A sheet of ZrSnS4 (space group C2/m) (1 layer) was studied in PET-MAD-S 1.6 (machine-learned potential) (remark: doubtful: it includes the strain energy of another functional's geometry), where its formation enthalpy equals -1.1 eV/atom.

Within LDA, NbWS3Se (space group P3m1) is found to have a N(E) within ~0.4 eV of E$_F$ of 0.382 states/eV per atom.

Within GGA-PBEsol, a (001)-oriented ordered W$_{0.5}$Mo$_{0.5}$ surface (space group P2$_1$/m, monoclinic) (20.5 Å film) is found to have an average nearest-neighbour interatomic distance of 2.649 Å, a slab thickness d between the centres of the outermost atoms of 18.87 Å and a minimum interatomic distance of 2.503 Å.

NbS$_3$SeSn (space group Cm, monoclinic) was studied in r2SCAN+D3(BJ), where its mean interlayer spacing ⟨d⟩ equals 5.861 Å.

Within MS2, neutral interstitial Si (Si$_\text{i}$) in 6R-CaSi$_2$ (space group R$\bar{3}$m, rhombohedral) (24-atom cell) is found to have a N(E) within ~0.4 eV of E$_F$ of 0.207 states/eV per atom.

a (100)-oriented CoNi$_2$Si$_6$ surface (space group Immm, orthorhombic) (7.6 Å film) was studied in GGA-PBE, where its specific surface energy equals 1.3 J/m^2.

An isolated sheet of BrPW (space group R3m, rhombohedral) (2 layers) was studied in PBE+D3(BJ), where its average nearest-neighbour interatomic distance equals 2.503 Å, its distance between the outermost atomic planes equals 9.675 Å and its mean interlayer spacing ⟨d⟩ equals 6.233 Å.

Within r2SCAN+rVV10, rock-salt NiO (remark: not the ground state; doubtful) is found to have a spin polarization around the Fermi energy of 8.57 % and a highest spin moment of any atom of 1.687 μ_B. Experiment gives it an ordered moment of 1.77 μB (for Ni).

a (001)-oriented fcc Ti surface (8.2 Å film) was studied in PET-OMat-S (machine-learned potential), where its specific surface energy equals 1.4 J/m^2. In experiments on Ti (phase not stated), the mean surface energy is 1.7 J/m² (high temperature, printed temperature unit doubtful).

Within GGA-PBEsol, a (100)-oriented AlAs$_3$In$_4$P$_2$ surface (space group C2, monoclinic) (18.7 Å film) is found to have an average nearest-neighbour interatomic distance of 2.506 Å, a slab thickness d between the centres of the outermost atoms of 18.54 Å and a minimum interatomic distance of 2.375 Å.

Ni2B (space group I4/mcm) was studied in PET-OMat-S (machine-learned potential), where its cell volume per atom equals 9 Å3/atom. Experimentally, Ni2B (I4/mcm) has a volume of 8.82 Å³/atom (diffraction).

Within MACE-MPA-0 (machine-learned potential), Cd$_2$MgTe$_4$Zn (space group I$\bar{4}$, tetragonal) is found to have a second-order elastic constant C$_{44}$ of 20.04 GPa, a polycrystalline Poisson's ratio ν (Hill average) of 0.332, a polycrystalline longitudinal elastic wave velocity v$_l$ of 3.317 km s⁻¹, a polycrystalline shear wave velocity of 1.665 km s⁻¹ and a Debye temperature derived from elastic moduli of 171.0 K.

Within GGA-PBEsol, Bi replacing S (BiS) (next to 3 Rh) in a sheet of RhS$_4$Sb (6.25% Bi) (remark: doubtful) is found to have a work function Φ of 5.5 eV.

A neutral Ag-on-Zn antisite (AgZn) in Ag$_3$Zn (space group P6$_3$/mmc, hexagonal) (24-atom cell, Ag-rich) was studied in r²SCAN, where its defect formation energy equals 0.1 eV.

Within GGA-PBE, the (11-20) surface of InGaN2 (space group R-3m) (7.8 Å film) (remark: doubtful: it includes the strain energy of another functional's geometry) is found to have a specific surface energy of 1.3 J/m^2.

The (11-20) surface of CdHgS2 (space group P3m1) (6.2 Å film) was studied in GGA-PBE, where its ionization potential (IP) equals 5.9 eV.

AlKTe$_2$ (space group I4/mcm, tetragonal) was studied in PBE+D3 (remark: doubtful: it includes the strain energy of another functional's geometry), where its formation enthalpy equals -0.8 eV/atom.

Within r²SCAN, a (100)-oriented LaOSbZn surface (space group P4/nmm, tetragonal) (8.4 Å film) is found to have an ionization potential (IP) of 3.1 eV.

Within LDA, an isolated sheet of SSeW (space group Cm, monoclinic) (1 layer) (remark: doubtful) is found to have a conduction band minimum below the vacuum level of 3.9 eV.

Ga replacing W (GaW) (site 1 of 4) in ordered WS$_{0.25}$Se$_{1.75}$ (space group P3m1, trigonal) (1 in 12) was studied in MACE-MPA-0+D3(BJ) (machine-learned potential), where its substitution energy equals 2.4 eV.

Within PET-MAD-S 1.6 (machine-learned potential), a neutral Tl-site vacancy (VTl) in Cr$_2$Tl (space group I4/mmm, tetragonal) (27-atom cell, Tl-rich) is found to have a defect formation energy of -0.2 eV.

Within rVV10, a sheet of GaAsP2Se6 (space group R3) (1 layer) is found to have an average nearest-neighbour interatomic distance of 2.384 Å, a distance between the outermost atomic planes of 3.634 Å and a lattice constant a of 6.731 Å.

Within r²SCAN, Y3Sc3FeSb2 (space group Amm2) is found to have a formation enthalpy of -0.6 eV/atom.

Within RPBE, S replacing N (SN) (next to 3 Ga and 3 Sc) in ordered Sc$_{0.75}$Ga$_{0.25}$N (space group R$\bar{3}$m, rhombohedral) (1 in 16) is found to have a calculated maximum gap around the Fermi energy of 0.500 eV and a calculated electronic gap between occupied and empty levels of 0.000 eV.